Computed values

CBrN in #160
functional: r2SCAN+D4
remark: doubtful
electron effective mass: 1.26 m₀

CuAg₇ in #47
functional: EAM (force field)
remark: without LO-TO splitting
highest phonon wavenumber at q = 0 (without LO–TO splitting): 187 1/cm

C₄H₁₂Br₆O₄Ta₂ in #2, -4.5% (001) biaxial strain
functional: HSE06+D3
unit-cell parameter a: 6.334 angstrom
unit-cell edge length b: 6.932 angstrom
c-axis length: 9.697 angstrom
density: 3.996 g/cm³
mean distance to the closest neighbouring atom: 1.489 angstrom
smallest first-neighbour distance of tantalum: 1.813 angstrom
measured: C4H12Br6O4Ta2 (P-1): a = 6.51, b = 7.174, c = 9.206 Å (100 K, X-ray diffraction, on the paper's own axes)

In2Ni3As in R-3m, on the lattice of Mg2Ni3As
functional: DFT-LDA
average DOS within approximately ±0.2 eV of the Fermi level: 0.488 states/eV per atom

Fe₅VTa₄ in #123
functional: optB86b-vdW
average DOS within approximately ±0.2 eV of the Fermi level: 0.893 states/eV per atom
spin polarisation near the Fermi level: 66.98 %
largest local magnetic moment (spin contribution): 1.243 μ_B

V2Pd3Pt3 in Fmmm
functional: MACE-MPA-0 (machine-learned potential)
B_0: 213 GPa

RhCo in #129
functional: DFT-LDA
remark: without LO-TO splitting
highest phonon wavenumber at q = 0 (without LO–TO splitting): 269 1/cm

ordered Ga₀.₅Al₀.₅P₀.₅As₀.₅ in #156, +3% (0001) biaxial strain, out-of-plane dimension fixed
functional: GGA-PBEsol
minimum optical phonon frequency ω_min at the Γ point (imaginary modes negative): 80.79 1/cm

NiCo₃Ir in #44, -2% (010) biaxial strain
functional: SOGGA
average DOS within approximately ±0.4 eV of the Fermi level: 1.304 states/eV per atom
largest local magnetic moment (spin contribution): 1.622 μ_B

Nb2Mo2Cr6CoNi in P2/m
functional: r2SCAN+rVV10
average DOS within approximately ±0.4 eV of the Fermi level: 1.127 states/eV per atom

BiIn₂IrO₈ in #65
functional: DFT-LDA
average DOS within approximately ±0.4 eV of the Fermi level: 0.335 states/eV per atom
spin polarisation near the Fermi level: 7.58 %
largest local magnetic moment (spin contribution): 0.589 μ_B

Hg8Cd2SeS5Te4 in Cm, on the lattice of Pb8Cd2SeS5Te4
functional: HSE
theoretical energy gap: 0.00 eV

BaIn6Sn2 in P4/mmm
functional: GGA-PBEsol
formation energy: -0.18 eV per atom

C4H10 in P21/c, at 3 GPa
functional: GLLB-SC
remark: doubtful
harmonic mean of the directional hole effective masses: 1.895 m₀

Co2Ni in C2/m
functional: optPBE-vdW
remark: doubtful: it includes the strain energy of another functional's geometry
formation energy: 0.01 eV per atom

BeZn₃N₂O in #123
functional: HSE
average volume per atom: 10.2 Å³ per atom